Computed values

CsCl-type caesium hydride in Pm-3m, No. 221
functional: MACE-MPA-0 (machine-learned potential)
volume: 28.5 Å3/atom
lab value: CsH (Fm-3m): volume 32.40 Å³/atom (diffraction)

ordered Ge0.75Si0.25 in P3m1, No. 156, -0.5% uniaxial strain along [0001]
functional: PBEsol
volume: 21.9 Å3/atom

Zn4S3Se in Pm
functional: PET-OMat-S (machine-learned potential)
volume: 21.0 Å3/atom

In5As3Sb2 in Imm2
functional: SevenNet-0 (machine-learned potential)
volume: 32.3 Å3/atom

HfN6Nb4V in P3m1, No. 156
functional: PBEsol
volume: 10.3 Å3/atom

Zr2GeSiO8 in C2/m
functional: SevenNet-l3i5 (machine-learned potential)
volume: 11.1 Å3/atom

MnAlO3 in P-1, +2.4% biaxial strain in the (001) plane
functional: MACE-MPA-0 (machine-learned potential)
volume: 10.2 Å3/atom

tantalum(V) oxide in Cmmm, No. 65
functional: PET-OMat-S (machine-learned potential)
volume: 14.1 Å3/atom
lab value: Ta2O5 (Pmmm): volume 12.73 Å³/atom (diffraction)